First-principles data

DFT-PBEsol run on monoclinic CuCrHfSe4 in P2/m, uniaxial [001] strain of -1% finished: largest spin moment on one atom = 2.815 μB, energy relative to the unstrained cell = 0.531 meV/atom, uniaxial stress, positive in tension = -0.838 GPa
DFT (r2SCAN) run on K2Co2Ge2O7 in Ama2 finished: largest spin moment on one atom = 2.630 μB
PBE+U run on monoclinic K2Ta4Cr2O13 in C2/m finished: largest spin moment on one atom = 3.730 μB
DFT-PBE run on tetragonal Co2Cu3Al5 in P4/mmm, same cell size and shape as Pt2Cu3Al5 finished: largest spin moment on one atom = 0.714 μB
DFT (r2SCAN) run on hexagonal RbSn3VO9 in P-6c2 finished: largest spin moment on one atom = 0.000 μB
DFT-PBE run on tetragonal YNi4B4 in P4_2/nmc finished: largest spin moment on one atom = 0.000 μB
DFT-PBE run on spinel cadmium chromium selenide, +2% [111] uniaxial strain, lateral dimensions fixed finished: largest spin moment on one atom = 3.025 μB, energy relative to the unstrained cell = 2.940 meV/atom, uniaxial stress, positive in tension = 2.127 GPa
DFT (r2SCAN) run on triclinic TlCoW2O8 in P1 finished: largest spin moment on one atom = 3.120 μB
DFT (LDA) run on rhombohedral nickel(II) carbonate in R-3c (remark: not the ground state) finished: largest spin moment on one atom = 1.566 μB [lab value: ordered moment = 1.9 μB (for Ni, at 4.5 K, by neutron diffraction, on a powder)]
DFT-PBE run on cubic Cs2LiMoF6 in Fm-3m finished: largest spin moment on one atom = 1.683 μB
PBE+U run on Li5GdO4 in Pmmn finished: largest spin moment on one atom = 6.850 μB
DFT-PBEsol run on pyrophanite (manganese(II) titanate) in R-3, (0001) biaxial strain, ε = -3% finished: largest spin moment on one atom = 4.152 μB, mean in-plane stress, positive in tension = -10.64 GPa [lab value: unstrained MnTiO3 (R-3): ordered moment = 4.6 μB (for Mn, neutron diffraction)]
DFT-PBEsol run on monoclinic cobalt tantalate in C2/m, (001) biaxial strain, ε = -1.6% finished: largest spin moment on one atom = 2.593 μB, energy relative to the unstrained cell = 5.179 meV/atom, mean in-plane stress, positive in tension = -4.022 GPa
mBJ run on Fe3GaO6 in R3, +0.5% biaxial strain in the (0001) plane finished: largest spin moment on one atom = 4.091 μB
SCAN run on hexagonal Eu2AgCuP2 in P-6m2 finished: largest spin moment on one atom = 6.604 μB
PBE+U run on orthorhombic FeV3O6F2 in Amm2 finished: largest spin moment on one atom = 4.340 μB
PBE+U run on monoclinic NaLiMn3O6 in C2 finished: largest spin moment on one atom = 3.804 μB
LDA+U run on TaTiV2O8 in Cm finished: largest spin moment on one atom = 1.725 μB
DFT-PBE run on monoclinic KCrP2O7 in C2 finished: largest spin moment on one atom = 3.078 μB
DFT (r2SCAN) run on rhombohedral VNi2AlO6 in R3 finished: largest spin moment on one atom = 1.590 μB
DFT-PBE run on hexagonal Mg3V9FeSi5 in P-62m finished: largest spin moment on one atom = 0.340 μB
LDA+U run on rhombohedral Li3CuF6 in R-3 finished: largest spin moment on one atom = 1.137 μB
DFT (r2SCAN) run on monoclinic Ba2Cr2MnO8 in C2/m finished: largest spin moment on one atom = 2.940 μB
DFT-PBE run on rhombohedral AlBi2FeO6 in R3 finished: largest spin moment on one atom = 3.957 μB